Calculated properties

crystal & symmetry & system & method & remark & result & measured \\
\hline
rhombohedral copper chromium disulfide & R3m, #160 & - & DFT (LDA) & - & net spin moment 0.7 μB/atom & - \\
tetragonal Al2SbAs & P-4m2, #115 & - & RPBE & - & Voigt–Reuss–Hill shear modulus 33.30 GPa; VRH Young's modulus 82.78 GPa; single-crystal elastic constant C11 103.8 GPa; single-crystal elastic constant C12 19.40 GPa; single-crystal elastic constant C13 37.93 GPa & - \\
In4PAs2Sb & Pm & -1% uniaxial strain along [010] & MACE-MPA-0 (machine-learned potential) & - & volume 30 Å³/atom & - \\
hexagonal Na3Sb & P63/mmc & +1% uniaxial strain along [1-100] & vdW-DF-cx & without LO-TO splitting & highest Γ-point phonon frequency 201 cm-1 & - \\
rhombohedral BaB2SnO6 & R-3, #148 & - & HSE06@PBE & - & calculated energy band gap 5.7 eV & - \\
CuAlSe2 & R-3m & - & PBE+D3(BJ) & doubtful & directionally averaged hole effective mass (harmonic mean) 0.567 m_0 & - \\
In2Cr2O7 & R-3m & - & PBE+U & - & lattice parameter a 6.961 Å; lattice parameter c 17.74 Å & - \\
trigonal HgZnTe2 & P3m1, #156 & - & DFT-PBE & - & lattice parameter a 4.528 Å; lattice parameter c 22.31 Å; ρ 6.556 g/cm³; mean NN distance 2.747 Å & - \\
Cu3Au-type HfRh3 & - & (001)-plane biaxial strain: -3.6% & DFT-PBEsol & without LO-TO splitting & highest Γ-point phonon frequency 235 cm-1 & - \\
manganese aluminate spinel & Fd-3m, #227 & (001)-plane biaxial strain: -2.4% & rigid-ion Morse (force field) & - & strain-induced change in total energy 5.993 meV per atom; half-trace of the in-plane stress tensor (compression negative) -4.282 GPa & - \\
monoclinic Ba3V2Ge4O14 & C2, #5 & - & DFT (r2SCAN) & - & highest spin magnetic moment among all atomic sites 1.820 Bohr magnetons & - \\
hexagonal tungsten carbide & - & - & DFT-PBEsol & - & DOS within ~0.2 eV of EF 0.145 states/eV per atom; Voigt–Reuss–Hill shear modulus 296.8 GPa; VRH Young's modulus 717.4 GPa; single-crystal elastic constant C11 738.6 GPa; single-crystal elastic constant C12 243.3 GPa; single-crystal elastic constant C13 189.6 GPa & shear modulus = 304 GPa (polycrystal, ultrasonic velocities to 14 GPa), Young's modulus = 669 GPa (297 K), C11 = 720 GPa (single crystal, ultrasonic pulse-echo), C12 = 254 GPa (single crystal), C13 = 267 GPa (single crystal) \\
Pb3CdS2Te2 & P4/mmm & - & MACE-MPA-0 (machine-learned potential) & - & volume 30 Å³/atom & - \\
rhombohedral TaZrSi2 & R-3m, #166 & (0001)-plane biaxial strain: +2% & MACE-MPA-0 (machine-learned potential) & without LO-TO splitting & highest Γ-point phonon frequency 333 cm-1 & - \\
monoclinic Ga6AlP2As5 & Cm, #8 & -1% [100] uniaxial strain & DFT-PBE & - & lattice parameter a 17.30 Å; cell length b 4.030 Å; lattice parameter c 9.825 Å; ρ 4.598 g/cm³; mean NN distance 2.432 Å; minimum distance from Al to its nearest neighbors 2.391 Å & - \\
monoclinic Ag2NiSn & Pm, #6 & (001)-plane biaxial strain: +2.25% & DFT-PBE & - & DOS within ~0.2 eV of EF 0.414 states/eV per atom & - \\